DFT results

Ba6 N6 O1 Re2 (R-3), under biaxial strain of -1.6% in the (0001) plane; DFT-HSE06; density of states within about 0.4 eV of the Fermi energy 0.356 states/eV per atom; maximum local spin moment 0.096 μB
Ta3N5 (Cmcm), +6.75% shear strain between [001] and [010]; PBE0; calculated band-gap energy 2.86 eV
Cl1 Cs1 F2 (P63/mmc); BLYP (remark: doubtful); reciprocal of the direction-averaged inverse hole effective mass 5.069 mₑ
MnPdSeS3 (Cm), +0.8% uniaxial strain along [010]; rev-vdW-DF2; atomic volume 18.0 Å3/atom
Al1 Ba1 La1 S4 (P21/m); MS2; calculated direct gap E_g,dir 2.385 eV
Cl1 Li4 N1 (R-3m), under biaxial strain of +3% in the (10-10) plane; DFT-PBEsol; low-frequency dielectric constant 10.5
Au1 C2 Ge1 Mo4 (P-6m2), -1.6% axial strain in the [11-20] direction; DFT-PBEsol; atomic volume 13.3 Å3/atom
Co4 Fe1 In5 (P4/mmm), +1.6% axial strain in the [110] direction; DFT-PBEsol; average transverse strain -0.518 %
Ag1 Al2 Cu1 S4 (I-42m), P = 5 GPa; DFT-HSE06; calculated direct gap E_g,dir 2.876 eV; reciprocal of the direction-averaged inverse hole effective mass 0.619 mₑ
KNa4Cl5 (Immm); PET-OMAD-S+D3(BJ) (machine-learned potential); heat of formation -1.96 eV per atom
Pb1 Se3 Te1 Zn3 (Pmm2), lattice fixed to that of PbCd3Se3Te; DFT-HSE06; calculated band-gap energy 1.84 eV
Fe3Co4Si (P4/mmm); TM (remark: doubtful: it includes the strain energy of another functional's geometry); heat of formation -0.29 eV per atom
Ag2 Be1 Ge1 Te4 (Ama2), lattice fixed to that of BeAg2SnTe4; DFT-HSE06; calculated direct gap E_g,dir 0.411 eV
Ag2 Au4 Y1 (I4/mmm), under biaxial strain of -1% in the (001) plane; DFT-PBEsol; atomic volume 18.5 Å3/atom
Cr1 Ga1 Ir1 Ru1 (R3m), +1% axial strain in the [1-100] direction; HSEsol; total magnetic moment per atom 0.00 μ_B/atom
CaTaNbRu3 (I4/mmm); vdW-DF-cx; density of states within about 0.4 eV of the Fermi energy 0.597 states/eV per atom
Ti4Mn3Ru (Pmmm), -2.4% biaxial strain in the (001) plane, other dimensions held; DFT-r2SCAN (remark: doubtful); total magnetic moment per atom 0.23 μ_B/atom
C6H10N2O4 (Ibam), P = 6 GPa; rVV10; atomic volume 6.9 Å3/atom [observed: C6H10N2O4 (Ibam) at ambient pressure: volume 8.17 Å³/atom (293 K, diffraction)]
Al2 Mn2 Si1 (P-3m1); r2SCAN+SOC; density of states within about 0.2 eV of the Fermi energy 0.540 states/eV per atom; maximum local spin moment 2.551 μB; maximum absolute m_orb over all atomic sites 0.022 μB
Bi3 S4 (C2/m); vdW-DF-cx; heat of formation -0.52 eV per atom
As2 Ni7 Si1 (I4/mmm); DFT-r2SCAN; calculated density 8.093 g cm⁻³; average distance from each atom to its closest neighbor 2.370 angstrom; a 3.582 angstrom; lattice parameter c 18.84 angstrom; average distance from the Si site to its 12 nearest neighbors 2.468 angstrom
Co3Pd4Ni (Pmm2), +0.5% uniaxial strain along [010]; DFT-r2SCAN; total magnetic moment per atom 1.03 μ_B/atom
Co2 Ge3 Ni5 Si1 (P3m1); DFT-PBEsol; atomic volume 11.8 Å3/atom
C8H8BrNO2 (P21); rVV10; atomic volume 10.2 Å3/atom [observed: volume 10.97 Å³/atom (296 K, diffraction)]